First-principles data

Within r2SCAN+rVV10, an AgLiSe2(120) slab (P21/c) is found to have an E_surf of 0.44 J m-2.
Within r2SCAN+rVV10, Ta3H2 (Cccm) is found to have a ratio of the second-largest to the largest principal plasma energy of 0.94, a flat-surface solar absorptance of 43 %, a visible light transmittance of a film 10 nm thick of 22 %, a localised surface plasmon Q factor (−ε1/ε2) for 633 nm light of 0.00, a spectral reflectance at 633 nm of 54 % and a variation of reflectance R with polarisation at 633 nm of 3 points.
Pd3TiO8 (Pm) was studied in DFT-HSE06, where its computed energy gap equals 2.53 eV.
a BeMgSi2As4(100) slab (I-4) was studied in DFT-r2SCAN, where its E_surf equals 0.78 J m-2.
ZnIn8Pb2 (P4/mmm) was studied in DFT-r2SCAN, where its D_calc equals 7.88 g/cm³, its energy above the lowest-energy combination of other phases equals 34 meV atom⁻¹, its cohesive energy per atom equals 2.36 eV per atom and its DOS at EF equals 0.42 per eV per atom.
SnGa5RbP6 (P3m1) was studied in DFT-HSE06, where its computed energy gap equals 0.92 eV.
As measured, MnMoO4 (C2/m) has a volume of 14.23 Å³/atom (diffraction). Within DFT-r2SCAN, wolframite-type MnMoO4 (P2/c) is found to have a volume of 11.2 Å³/atom.
Within DFT-PBEsol, ScO (P63/mmc) is found to have a volume of 10.8 Å³/atom.
a Sn4Sr3S5(01-18) slab (R-3m) was studied in r2SCAN+rVV10, where its E_surf equals 0.58 J m-2.
TmAgTe2 (P-421m) was studied in DFT-r2SCAN (remark: 4f levels left out), where its computed minimum direct energy gap equals 1.12 eV and its computed Eg (with SOC) equals 1.03 eV.
Al4Co2O9 (P-3) was studied in DFT-r2SCAN, where its BTE-calculated LTC along the a axis at 300 K using r2SCAN equals 32.53 W/(m K), its lattice thermal conductivity along the b axis at 300 K (BTE, r2SCAN) equals 32.53 W/(m K), its κL along c at 300 K (r2SCAN-BTE) equals 31.65 W/(m K), its κ-weighted median phonon MFP (r2SCAN, BTE, 300 K) equals 86.5 nm, its isotope-pure κph at T = 300 K, averaged over directions (BTE, r2SCAN) equals 32.26 W/(m K) and its 4ph scattering rate Γ_4ph normalised by the total rate for heat-carrying modes at 300 K (BTE with r2SCAN force constants) equals 2.0 %.
rhombohedral NiF3 (R-3c) was studied in DFT-r2SCAN, where its largest local moment equals 0.93 μB, its magnetic polarization J equals 0.27 T, its abs((N_↑ − N_↓)/(N_↑ + N_↓)) at EF equals 100 % and its energy change from FM to the most stable non-FM ordering equals 40 meV per magnetic atom.
VRhO4 (P43) (gap: HSE06, wavelength: 365, period: 100, width: 30, height: 150) was studied in r2SCAN with the gap of HSE06, with independent particles, where its refractive index n of the film at 365 nm equals 3.31 and its film extinction coefficient at 365 nm equals 1.77.
Within r2SCAN+rVV10, ZnCdHg (P3m1) is found to have a plasma frequency for light polarized along a of 8.81 eV, a b-axis plasma frequency of 8.81 eV, a ħω_p,c of 9.10 eV and a largest principal value of the plasma frequency tensor of 9.10 eV.
Cs2W6Br3Cl11 (P31c) was studied in DFT-r2SCAN, where its E_f equals -1.13 eV per atom.
OsRuMnV (F-43m) was studied in DFT-r2SCAN, where its largest local moment equals 3.49 μB, its magnetic polarization J equals 0.86 T, its abs((N_↑ − N_↓)/(N_↑ + N_↓)) at EF equals 77 % and its energy change from FM to the most stable non-FM ordering equals 19 meV per magnetic atom.